First-principles data

| Formula | Symmetry | Case | Functional | Remark | Result | experiment |
|---|---|---|---|---|---|---|
| Hf3TaC4 | Pm-3m | (100) surface, slab: large | RPBE | - | adsorption energy of H by RPBE -0.12 eV | - |
| Al7TiTa16O48 | Fmmm, no. 69 | - | DFT (r2SCAN) | - | formation energy -3.1 eV per atom | - |
| copper(II) telluride (CuTe) | P-3m1, no. 164 | - | r2SCAN+rVV10 | - | formation energy 0.0 eV per atom | CuTe (Pmmn): formation enthalpy = -23.19 kJ/mol (powder, 298 K, high-speed emf) |
| YAgSb2(112) surface | P4/nmm, no. 129 | - | the study of adsorption in HSE06 (starting from r2SCAN's structures) | - | adsorption energy of H by HSE06 0.00 eV; adsorption energy of CO by HSE06 -0.58 eV; adsorption energy of H less that of CO by HSE06 0.58 eV | - |
| V2FePd3 | P4/mmm, no. 123 | no spin | DFT (r2SCAN) | - | formation energy -0.1 eV per atom | - |
| Ni21In14Sn5Sb2 | P6/mmm | - | DFT (r2SCAN) | - | formation energy -0.2 eV per atom | - |
| La4Y2O9 | C2/m, no. 12 | - | DFT (r2SCAN) | - | formation energy -3.7 eV per atom | - |
| GdSc30NbTe16S32 | P1, no. 1 | - | r2SCAN+rVV10 | - | formation energy -1.9 eV per atom | - |
| zinc nitride (Zn3N2) | P-3m1, no. 164 | - | DFT (r2SCAN) | - | mean surface energy of the equilibrium shape 0.56 J/m²; share of the equilibrium shape on its main form of face 56 %; flatness of the equilibrium shape 2.43; elongation of the equilibrium shape 1; sphericity of the equilibrium shape 0.76; formation energy of a 5 nm particle 0.085 eV per atom | - |
| ZnGe8N10 | R-3, no. 148 | - | DFT (r2SCAN) | - | calculated band gap 2.4 eV | - |
| TiGeSi | Fdd2, no. 43 | - | DFT (r2SCAN) | - | volume 15 Å³ per atom | - |
| KZr10O2N9 | R3m | - | DFT (r2SCAN) | - | magnetic moment 0.0 μB per atom | - |
| Tl2Ca2HfTa2O10 | P21/c | - | DFT (r2SCAN) | - | density 8.00 g/cm³; energy above competing phases -8 meV/atom; cohesive energy 6.43 eV/atom | - |
| RuW2O6 | P42/mnm | - | DFT (r2SCAN) | - | shear modulus 123 GPa; Young's modulus 323 GPa | - |
| AgInGeS4 | I-4, no. 82 | - | PBEsol with ACBN0's U's | - | mean U of the most electronegative anion's p shell by ACBN0 2.9 eV | - |
| PdCr2O6 | P2/m, no. 10 | - | DFT (r2SCAN) | the magnetic order is undecided | magnetic moment 0.0 μB per atom | - |